formula, symmetry, expt., method, remark, total magnetic moment per atom [μB per atom]
Cs2NaBiCl6, Fm-3m, -, r2SCAN+rVV10, -, 0.00
OsSb2, Pnnm, -, r2SCAN, -, 0.00
Mg₃NbO₄N, "P1, triclinic", -, r2SCAN, -, 0.00
Ag₃GeS₃Cl, "Cmc2₁, orthorhombic", -, r2SCAN+rVV10, -, 0.00
LiSbTeO₆, "P312, trigonal", -, r2SCAN+rVV10, -, 0.00
dolomite-type BaSn(BO₃)₂, -, -, r2SCAN, -, 0.00
Li₃Fe₂O₅, "C2/m, monoclinic", -, r2SCAN, -, 0.00
Cs₂NaAlSb₂, "Ibam, orthorhombic", -, r2SCAN+rVV10, -, 0.00
LiMg₂AgIn₂, "Pmma, orthorhombic", -, r2SCAN, -, 0.00
K₂Si₂O₅, "Fdd2, orthorhombic", -, r2SCAN+rVV10, -, 0.00
Ca₂PdBr₆, "C2/m, monoclinic", -, r2SCAN+rVV10, -, 0.00
PtCuBe₅, "P-6m2, hexagonal", -, r2SCAN, -, 0.00
LiSrAs, "Pnma, orthorhombic", -, HSE06, -, 0.00
K₂BC₃N₃, "Fdd2, orthorhombic", -, r2SCAN+rVV10, -, 0.00
ScHfI₆, "R-3, rhombohedral", -, r2SCAN+rVV10, -, 0.00
SmN, Fm-3m, "net moment = 0.0175 μB/atom (roughly, with spin and orbital parts nearly cancelling)", r2SCAN, 4f moments left out, 0.00
As₂Xe, "P6₃/mmc, hexagonal", -, r2SCAN+D4, -, 0.00
CsSb, "P2₁2₁2₁, orthorhombic", -, r2SCAN+rVV10, -, 0.00
LaTeBr, "Pmmn, orthorhombic", -, r2SCAN+D4, -, 0.00
Ba₃GeS₄, "R3m, rhombohedral", -, r2SCAN, -, 0.00
WGaGe₂, "P4₂/mnm, tetragonal", -, r2SCAN, -, 0.00
BHS₂, "Cc, monoclinic", -, r2SCAN, -, 0.00
LuMgF₅, "P2₁2₁2₁, orthorhombic", -, r2SCAN, -, 0.00
LiHo₂In, "Fm-3m, cubic", -, r2SCAN, 4f moments left out, 0.06